Simulation summary

| formula | symmetry | system | method | calculated energy band gap [eV] | measured |
|---|---|---|---|---|---|
| Pt2VMo2Se10 | P-3m1, trigonal | - | HSE06 hybrid DFT | 0.00 | - |
| CCl3F3Sn | C2/m, monoclinic | - | HSE06+D3(BJ) | 5.23 | - |
| ScNbO4 | Cmmm, orthorhombic | uniaxial ε_[100] = +1.6%, ε_⊥ = 0 | HSE06 hybrid DFT | 3.57 | unstrained ScNbO4 (monoclinic wolframite-type, P2/c): band gap 4.8 eV (powder, UV-vis diffuse reflectance) |
| Ti4SnC2Se | P-6m2, hexagonal | at a pressure of 5 GPa | TM | 0.00 | - |
| IrCo2Cu2Al | Imm2 | at 12 GPa | DFT-LDA | 0.00 | - |
| TiNb3S4Se4 | P3m1, trigonal | at a pressure of 6 GPa | DFT-LDA | 0.00 | - |
| Nb7Ru | Im-3m, cubic | uniaxial ε_[001] = +4.5%, ε_⊥ = 0 | HSE06 hybrid DFT | 0.00 | - |
| Te3MoO12 | Pmmm, orthorhombic | lattice fixed to that of W3MoO12 | HSEsol | 0.00 | - |
| W4AuGeC2 | P-6m2, hexagonal | lattice fixed to that of Cr4AuGeC2 | PBEsol+SOC | 0.00 | - |
| MgCdPbHgSe4 | I-4, tetragonal | - | DFT (PBEsol) | 1.01 | - |
| V5S4 | I4/m, tetragonal | - | TASK | 0.00 | - |
| FeGaAl | I4mm, tetragonal | - | HSE06 hybrid DFT | 0.93 | - |
| kesterite Cu2ZnSiS4 | I-4 | - | DD-RSH-CAM | 3.48 | Cu2ZnSiS4 (wurtz-stannite, Pmn21): band gap 2.97 eV (300 K, indirect) |
| CO2 | R-3m, rhombohedral | - | DFT-LDA | 6.55 | - |
| Ga2B4N3As3 | Amm2, orthorhombic | - | HSE06+D3(BJ) | 0.97 | - |
| C11H17NS3 | P1, triclinic | - | HSE06+D3 | 4.23 | - |
| C10H2F4O2S | P-1, triclinic | at a pressure of 4 GPa | GW (G₀W₀@r²SCAN) | 5.33 | - |
| ZnN2O6 | Pa-3, cubic | -1.6% [110] uniaxial strain | HSE06@PBE | 5.50 | - |
| W | Fd-3m, cubic | (001)-plane biaxial strain: +2.25% | HSE06 hybrid DFT | 0.00 | unstrained W (phase not stated): band gap 0 eV (a metal, no gap) |
| FrK2Ag3Sb2 | R-3m, rhombohedral | - | DFT (PBEsol) | 0.97 | - |
| TaPt6Sn | P4/mmm | -4.5% biaxial strain in the (001) plane, other dimensions held | DFT (PBEsol) | 0.00 | - |
| Pb2Ge3C | P3m1, trigonal | - | r2SCAN meta-GGA | 0.00 | - |
| Ca3MnBi2O9 | P-3m1, trigonal | - | HSE06 hybrid DFT | 0.00 | - |
| CsBiCl6 | R-3m | - | HSEsol | 1.81 | - |